First-principles data

[LDA] V3Ge [P4/mmm]: computed band gap Eg = 0.00 eV; vs measured: V3Ge (phase not stated): band gap 0 eV (a metal, no gap)
[HSE06+D3(BJ)] MgPt3S8 [R-3m]: electronic DOS in a window of about ±0.4 eV centered on the Fermi energy = 0.224 states/eV per atom, elastic stiffness c11 = 155.5 GPa, elastic stiffness c12 = 62.19 GPa, elastic stiffness c13 = 29.18 GPa, elastic stiffness c33 = 115.1 GPa, elastic stiffness c44 = -8.15 GPa
[SevenNet-0 (machine-learned potential)] Ta2O5 [Cmmm], +3.6% biaxial strain in the (100) plane: atomic volume = 14.8 A^3/atom; vs measured: unstrained Ta2O5 (Pmmm): volume 12.73 Å³/atom (diffraction)
[r²SCAN] AuSi [Immm]: atomic volume = 18.3 A^3/atom
[GFN1-xTB (tight binding)] Pd [Fm-3m]: atomic volume = 15.8 A^3/atom; vs measured: volume 14.75 Å³/atom (diffraction)
[MACE-MPA-0 (machine-learned potential)] K2PdH6 [Fm-3m]: minimum optical phonon frequency ω_min at the Γ point (imaginary modes negative) = 117.3 cm^-1
[optB88-vdW] Ge2Sn4Se5Te [P3m1]: computed band gap Eg = 0.31 eV
[PBEsol] WFe5 [P-62m]: bulk modulus B0 = 317 GPa